First-principles data

## orthorhombic Cs$_2$NiPt$_2$Se$_4$ (Fmmm)
HSE results
theoretical minimum direct band gap: 1.94 eV

## tetragonal NaZrSbO (P4/nmm)
HSE results
theoretical minimum direct band gap: 0.76 eV

## Cu2MnTe2 (R-3m)
HSE results
theoretical minimum direct band gap: 1.60 eV

## cubic RhF$_6$ (Im-3m)
HSE results
theoretical minimum direct band gap: 3.10 eV

## spinel MgCo$_2$O$_4$
r²SCAN+U results
theoretical minimum direct band gap: 2.83 eV

## MnSnO4 (Cmmm)
r²SCAN+U results
theoretical minimum direct band gap: 1.65 eV

## orthorhombic RbSnBr$_3$ (Pnma)
HSE results
theoretical minimum direct band gap: 1.56 eV

## orthorhombic Au$_5$S$_2$Br (Cmme)
HSE results
theoretical minimum direct band gap: 2.55 eV

## CsMgBr3 (P63/mmc)
HSE results
theoretical minimum direct band gap: 5.30 eV
density: 3.83 g/cm^3
formation energy ΔE$_{cp}$ relative to the most competing phases: -23 meV atom⁻¹

## rhombohedral Tl$_4$BaTe$_3$ (R-3m)
HSE results
theoretical minimum direct band gap: 1.59 eV

## tetragonal CaWO$_4$
HSE results
theoretical minimum direct band gap: 5.68 eV

## KScS2 (R-3m)
r²SCAN results
theoretical minimum direct band gap: 2.84 eV

## orthorhombic Rb$_2$CdFeF$_6$ (Immm)
r²SCAN+U results
theoretical minimum direct band gap: 2.11 eV

## B4SeS3 (Pm)
HSE results
theoretical minimum direct band gap: 3.03 eV

## NaCaSbTe3 (Cm)
HSE results
theoretical minimum direct band gap: 1.66 eV

## orthorhombic La$_4$O$_4$Se$_3$ (Amm2)
HSE results
theoretical minimum direct band gap: 2.28 eV
measured: band gap = 1.9 eV (powder, diffuse reflectance)

## monoclinic NbI$_2$Cl (C2/m)
HSE results
theoretical minimum direct band gap: 1.10 eV

## cubic Os$_2$HfSn (Fm-3m)
HSE results
theoretical minimum direct band gap: 1.13 eV

## Th3Zr2Pt5Sn5 (R3m)
HSE results
theoretical minimum direct band gap: 1.25 eV

## rhombohedral KInCr$_2$O$_8$ (R-3)
HSE results
theoretical minimum direct band gap: 4.11 eV

## triclinic Ba$_2$TaO$_3$(BO$_3$) (P-1)
r²SCAN results
theoretical minimum direct band gap: 3.90 eV

## monoclinic KAgO$_2$ (C2/m)
HSE results
theoretical minimum direct band gap: 2.98 eV

## HgPdS2 (Pnnm)
HSE results
theoretical minimum direct band gap: 2.21 eV

## rhombohedral CsN$_3$ (R-3m)
HSE results
theoretical minimum direct band gap: 5.33 eV